Calculations on Pt4Cd3Al (I4/mmm) with LDA yield an atomic volume of 16 A^3/atom.
Calculations on SnO (No. 64) (pressurized to 4 GPa) with HSE06+D3 yield an atomic volume of 16 A^3/atom. In the lab, SnO (P4/nmm) at ambient pressure shows a volume of 18.13 Å³/atom (296 K, diffraction).
Calculations on Sb (Im-3m) with PBEsol yield a DOS near E_F (about ±0.2 eV) of 0.604 states/eV per atom and an average band velocity magnitude at E_F of 14.56 10⁵ m/s.
Calculations on Mn₂NiMoO₆ (No. 146) with r2SCAN-L (remark: doubtful) yield a magnetic moment per atom of 0.8 μ_B/atom.
With r²SCAN, we obtain for RuCo₂IrRh₂Al₆ (No. 25) (ordered Pmm2 structure with 50% unlike-atom pairs) an atomic volume of 13 A^3/atom.
With r²SCAN, we obtain for LaFe₂Ga (No. 194) (moments aligned ferromagnetically) a calculated energy band gap of 0.0 eV.
Calculations on ordered Zn₀.₅Cd₀.₅SiAs₂ (No. 82) with PBEsol (remark: without LO-TO splitting) yield a highest phonon wavenumber at q = 0 (without LO–TO splitting) of 390 cm^-1.
With r2SCAN+SOC, we obtain for AuBe5-type UNi₅ (+2% equibiaxial strain in (001)) an atomic volume of 13 A^3/atom.
Calculations on CuGa2Te4 (I-42m) (started as Fmm2) with LDA yield an incompressibility of 42 GPa.
With r2SCAN-L, we obtain for ordered In₀.₂₅Ga₀.₂₅Al₀.₅Sb (No. 16) (shear strain of +3.38% between the [010] and [100] directions) a DOS near E_F (about ±0.2 eV) of 0.370 states/eV per atom.
With PBEsol, we obtain for Cu₃VSe₂Te₂ (No. 119) an effective mass of electrons of 1.29 m_0.
Calculations on BaLuMn₂O₆ (No. 123) with PBEsol+U yield a DOS near E_F (about ±0.2 eV) of 0.163 states/eV per atom, a spin polarisation in the vicinity of the Fermi level of 42.90 % and a largest single-site spin moment (m_max) of 2.692 Bohr magnetons.
Calculations on Li2Ba7Cd2P12O40 (P-1) with r²SCAN yield an effective mass of electrons of 1.06 m_0.
Calculations on Pr₅P₄S (No. 71) with PET-OMat-S (machine-learned potential) yield an E_f of -1.7 eV per atom.
Calculations on RuNi₃Ge₂Si₂ (No. 38) (+2% strain along [010], no Poisson relaxation) with PBEsol yield a DOS near E_F (about ±0.2 eV) of 0.201 states/eV per atom, a strain energy of 3.219 meV per atom and a uniaxial stress σ (positive in tension) of 4.361 GPa.
Calculations on H₆VO₃F₃ (No. 160) (pressurized to 6 GPa) with v2-sregTM yield a magnetic moment per atom of 0.2 μ_B/atom.
With vdW-DF2, we obtain for ordered HgS₀.₂₅Se₀.₂₅Te₀.₅ (No. 12) an E_f of -0.1 eV per atom.
Calculations on SrCuSF (No. 129) with BLYP+D3(BJ) yield an effective mass of electrons of 0.33 m_0.
With PBEsol, we obtain for TaRu₅Al₄ (No. 123) a DOS near E_F (about ±0.2 eV) of 0.598 states/eV per atom.
With PBEsol, we obtain for ordered Cs₀.₅Na₀.₅CdP (No. 99) a lowest zone-center optical phonon frequency (negative if imaginary) of 57.57 cm^-1.
Calculations on SrBi₂O₆ (No. 162) (pressurized to 7.5 GPa) with GLLB-SC yield an effective mass of electrons of 0.49 m_0.
Calculations on Ta₆TiV₃Ag₂ (No. 107) with r²SCAN (remark: doubtful) yield an E_f of 0.2 eV per atom.
With PBEsol, we obtain for Nb₃WSi₂C₆ (No. 156) (shear strain of +3% between the [112̄0] and [0001] directions) a calculated energy band gap of 0.0 eV.
With PBEsol, we obtain for NaAlSiS₄ (No. 82) (lattice parameters set to AgAlSiS₄ values) (remark: doubtful) an effective mass of electrons of 0.86 m_0.
With PBEsol, we obtain for ordered Ta₀.₂Nb₀.₈Ru (No. 10) (+1.6% axial strain in the [001] direction) a DOS near E_F (about ±0.2 eV) of 0.660 states/eV per atom and a uniaxial stress σ (positive in tension) of 3.909 GPa.
Calculations on C₄F₆ (No. 166) with HSE06+D3 yield a lowest zone-center optical phonon frequency (negative if imaginary) of -48.05 cm^-1.
With r²SCAN, we obtain for ScRhPtSn (I-4m2) an atomic volume of 17 A^3/atom.
With PBEsol, we obtain for Mg₄PdZn₂ (No. 166) a DOS near E_F (about ±0.2 eV) of 0.306 states/eV per atom.
With r2SCAN+D3(BJ), we obtain for TiSn₄ (No. 65) an E_f of -0.2 eV per atom.
With LDA, we obtain for CoZn₃ (No. 139) (lattice parameters set to CoNi₃ values) a DOS near E_F (about ±0.2 eV) of 0.411 states/eV per atom, an average band velocity magnitude at E_F of 5.335 10⁵ m/s and a largest single-site spin moment (m_max) of 0.000 Bohr magnetons.
Calculations on AgAuIn4 (Amm2) with r²SCAN yield a DOS near E_F (about ±0.4 eV) of 0.329 states/eV per atom.
Calculations on Ir7Co (Fm-3m) with HSE06 yield an incompressibility of 351 GPa.